Computed values

When Mo3Ru2Ni [P-6m2] is calculated with PBEsol, the C33 is 498.1 GPa, the C44 is 114.0 GPa, the polycrystalline Poisson's ratio ν (Hill average) is 0.327, the v_L (polycrystal) is 6.269 km/s, the transverse elastic wave velocity in the polycrystal is 3.179 km/s and the θ_D from the mean sound velocity is 441.4 K.
We ran r2SCAN on Cs4BeBi2 [R-3m] and found that its m_e* is 0.27 m_e.
When AgCdCuS4Si [I-4, no. 82] is calculated with r2SCAN (remark: doubtful), the static dielectric constant ε_0 is 9.5.
We ran HLE17 on SrCa2N2 [P-3m1] (remark: doubtful) and found that its m_e* is 0.33 m_e.
We ran TASK on Au3Bi2CsKNa [R3m, no. 160] (remark: doubtful) and found that its harmonic average of the effective mass of holes over crystal directions is 0.381 m_e.
When AlBP2 [R3m] is calculated with PBE0, the calculated E_gap is 2.01 eV.
When NTi2 [R-3m, no. 166] (on the lattice of Mo2N) is calculated with TPSS, the average DOS within approximately ±0.2 eV of the Fermi level is 0.979 states/eV per atom and the average Fermi velocity is 2.518 10⁵ m/s.
We ran AM05 on Co2SiTi [Fm-3m, no. 225] and found that its cell volume per atom is 11.4 Å^3/atom.
When Pd7Ti [Fm-3m, no. 225] (+3% biaxial strain in the (001) plane, other dimensions held) is calculated with r2SCAN (remark: without LO-TO splitting), the top zone-centre optical mode is 202 cm^-1.
We ran PBEsol on Ga2InN3 [Imm2, no. 44] (at 2.5 GPa) and found that its a is 3.261 Å, its b lattice parameter is 9.834 Å, its c-axis lattice parameter is 4.647 Å, its theoretical density is 6.602 g/cm3, its average nearest-neighbor distance is 1.967 Å and its shortest N–neighbor distance in the first coordination shell is 1.933 Å.
When Ba3SeTe2 [Immm] is calculated with rev-vdW-DF2, the incompressibility is 34 GPa.
We ran PET-OMAD-S (machine-learned potential) on BaBiBrCd [R-3m, no. 166] and found that its cell volume per atom is 34.8 Å^3/atom.
When AgCl5Li4 [R-3m, no. 166] is calculated with r2SCAN, the m_e* is 0.75 m_e.
When Cu2S [P4_32_12, no. 96] is calculated with r2SCAN, the softest optical mode frequency at q = 0 (negative if unstable) is 51.35 cm^-1, the mean phonon thermal conductivity κ_ph at a temperature of 300 K is 1.096 W/(m·K), the lattice thermal conductivity κ_⊥ (normal to c) at 300 K is 1.207 W/(m·K), the c-axis lattice thermal conductivity at 300 K is 0.875 W/(m·K) and the average lattice thermal conductivity of the isotopically pure crystal at 300 K is 1.097 W/(m·K). Experiment gives Cu2S (phase not stated) a thermal conductivity of 0.00418 W/(cm K) (293.2 K) and a thermal conductivity of 0.00418 W/(cm K) (293.2 K, electrical conductivity 370 S/cm).
When montroydite (HgO) [Pnma] (+2% biaxial strain in the (001) plane) is calculated with PET-OMAD-S+D3(BJ) (machine-learned potential), the cell volume per atom is 15.6 Å^3/atom. Measurements on unstrained HgO (Pnma) find a volume of 16.07 Å³/atom (diffraction).
We ran HSE06 on ordered AlP0.4As0.6 [I-4m2, no. 119] (+2% biaxial strain in the (110) plane) and found that its calculated smallest valence-to-conduction band gap at the same k-point is 2.193 eV.
We ran vdW-DF3-opt1 on CrHf4 [I4/m, no. 87] (on the lattice of Hf4W) and found that its average DOS within approximately ±0.2 eV of the Fermi level is 1.268 states/eV per atom.
We ran PET-MAD-S 1.6 (machine-learned potential) on ordered In0.6Ga0.4P0.4As0.6 [C2, no. 5] and found that its θ_D from the mean sound velocity is 288.7 K.
When ordered InP0.8Sb0.2 [Imm2, no. 44] (-3.6% biaxial strain in the (100) plane) is calculated with HSE06, the calculated smallest valence-to-conduction band gap at the same k-point is 1.045 eV.
We ran v2-sregTM on B4HfV [Pmmm, no. 47] (1 + 1 superlattice) and found that its average DOS within approximately ±0.4 eV of the Fermi level is 0.392 states/eV per atom.
When ordered In0.25Ga0.75P0.25Sb0.75 [P3m1, no. 156] is calculated with PBEsol, the C33 is 115.5 GPa, the C44 is 23.53 GPa, the polycrystalline Poisson's ratio ν (Hill average) is 0.277, the calculated Vickers hardness (empirical relation) is 4.158 GPa, the v_L (polycrystal) is 4.074 km/s and the transverse elastic wave velocity in the polycrystal is 2.263 km/s.
We ran optB86b-vdW on Au2InPd [I-4m2, no. 119] and found that its E_form is -0.27 eV atom⁻¹.
When O4PtRu [Cmmm, no. 65] is calculated with r2SCAN, the average DOS within approximately ±0.2 eV of the Fermi level is 0.587 states/eV per atom.
We ran LDA on CoPt2Cu [P4/mmm] and found that its average DOS within approximately ±0.2 eV of the Fermi level is 0.778 states/eV per atom, its average Fermi velocity is 4.119 10⁵ m/s, its spin polarization ratio near the Fermi energy is -42.03 % and its maximum local spin moment is 1.889 Bohr magnetons.
When CuHfMoZr [F-43m, no. 216] is calculated with optB88-vdW, the average DOS within approximately ±0.2 eV of the Fermi level is 0.706 states/eV per atom and the average Fermi velocity is 4.219 10⁵ m/s.
When CdS3Se3Zn5 [P3m1, no. 156] is calculated with r2SCAN, the cell volume per atom is 22.1 Å^3/atom.
When Cd2HgAsI3 [Pm] is calculated with PBEsol, the θ_D from the mean sound velocity is 104.9 K.
We ran PBEsol on NiPt [R-3m, no. 166] (remark: without LO-TO splitting) and found that its top zone-centre optical mode is 261 cm^-1.
We ran HSE06 on ordered Mg0.375Zn0.625S [P3m1, no. 156] and found that its calculated E_gap is 3.53 eV.
When HfO3Zn [R3c, no. 161] is calculated with r2SCAN+D3(BJ), the cell volume per atom is 11.4 Å^3/atom.
We ran BEEF-vdW on Sb2SnTe4 [R-3m, no. 166] (-2.4% biaxial strain in the (0001) plane) and found that its total energy per atom referenced to zero strain is 7.976 meV atom⁻¹ and its avg. in-plane stress (+ = tension) is -1.573 GPa.
When AuGaHf4 [I422, no. 97] is calculated with r2SCAN, the cell volume per atom is 20.1 Å^3/atom.